Simulation summary

intermetallic YCo₄Ga in F4̄3m
functional: AM05
D(E) averaged from about 0.2 eV below to about 0.2 eV above EF: 1.475 states/eV per atom
spin polarization ratio near the Fermi energy: -62.37 %
largest single-site spin moment (m_max): 1.227 μB
expt.: YCo4Ga (alloy, P6/mmm): ordered moment = 0.7 μB (for Co, 2 K, powder neutron diffraction)

yttrium hafnium indium nitride (Y₂HfInN) in P4/mmm
functional: r2SCAN+SOC
D(E) averaged from about 0.2 eV below to about 0.2 eV above EF: 0.697 states/eV per atom

AuCuCoSn in P3m1, at 5 GPa
functional: r2SCAN
D(E) averaged from about 0.2 eV below to about 0.2 eV above EF: 0.537 states/eV per atom
mean carrier speed at the Fermi energy: 4.015 10⁵ m/s
Drude plasma energy ħω_p averaged over directions: 4.031 eV
Drude plasma frequency for light polarized in the basal plane: 4.322 eV
Drude plasma energy ħω_p along the c axis: 3.374 eV
bulk resistivity × MFP, directional mean: 13.94 10⁻¹⁶ Ω m²

Mo2Ag2Cu in I4mm
functional: HSE12s+SOC
D(E) averaged from about 0.2 eV below to about 0.2 eV above EF: 0.580 states/eV per atom

ruthenium platinum phosphide (RuPtP) in F4̄3m
functional: AM05
D(E) averaged from about 0.2 eV below to about 0.2 eV above EF: 0.346 states/eV per atom
mean carrier speed at the Fermi energy: 8.417 10⁵ m/s

TiSi in P4/mmm
functional: r2SCAN
D(E) averaged from about 0.2 eV below to about 0.2 eV above EF: 0.481 states/eV per atom
mean carrier speed at the Fermi energy: 5.138 10⁵ m/s

intermetallic YAl in Cmcm
functional: PBEsol
D(E) averaged from about 0.2 eV below to about 0.2 eV above EF: 1.165 states/eV per atom
mean carrier speed at the Fermi energy: 2.633 10⁵ m/s
Drude plasma energy ħω_p averaged over directions: 3.846 eV
bulk resistivity × MFP, directional mean: 13.25 10⁻¹⁶ Ω m²

intermetallic AuAg in P3̄m1
functional: HSE06
D(E) averaged from about 0.2 eV below to about 0.2 eV above EF: 0.236 states/eV per atom
mean carrier speed at the Fermi energy: 14.75 10⁵ m/s

CsCl-type cobalt monosilicide in Pm3̄m, +0.5% uniaxial strain along [001]
functional: PBEsol
D(E) averaged from about 0.2 eV below to about 0.2 eV above EF: 0.896 states/eV per atom
mean carrier speed at the Fermi energy: 2.596 10⁵ m/s
spin polarization ratio near the Fermi energy: -52.36 %
largest single-site spin moment (m_max): 0.471 μB
strain-induced change in total energy: -0.182 meV per atom
stress along the uniaxial loading direction (positive for tension): -0.672 GPa

yttrium dicarbide in P6/mmm, on the lattice of YB2
functional: LDA
D(E) averaged from about 0.2 eV below to about 0.2 eV above EF: 0.462 states/eV per atom
mean carrier speed at the Fermi energy: 6.473 10⁵ m/s

Sn₂Si₂Ge in R3m, -1.6% uniaxial strain along [0001]
functional: PBEsol+SOC
D(E) averaged from about 0.2 eV below to about 0.2 eV above EF: 0.049 states/eV per atom

intermetallic SrLaGa₄ in I4̄m2
functional: r2SCAN
D(E) averaged from about 0.2 eV below to about 0.2 eV above EF: 0.669 states/eV per atom
Drude plasma energy ħω_p averaged over directions: 3.426 eV
Drude plasma frequency for light polarized in the basal plane: 3.597 eV
Drude plasma energy ħω_p along the c axis: 3.054 eV
bulk resistivity × MFP, directional mean: 18.73 10⁻¹⁶ Ω m²
in-plane ρλ product: 16.31 10⁻¹⁶ Ω m²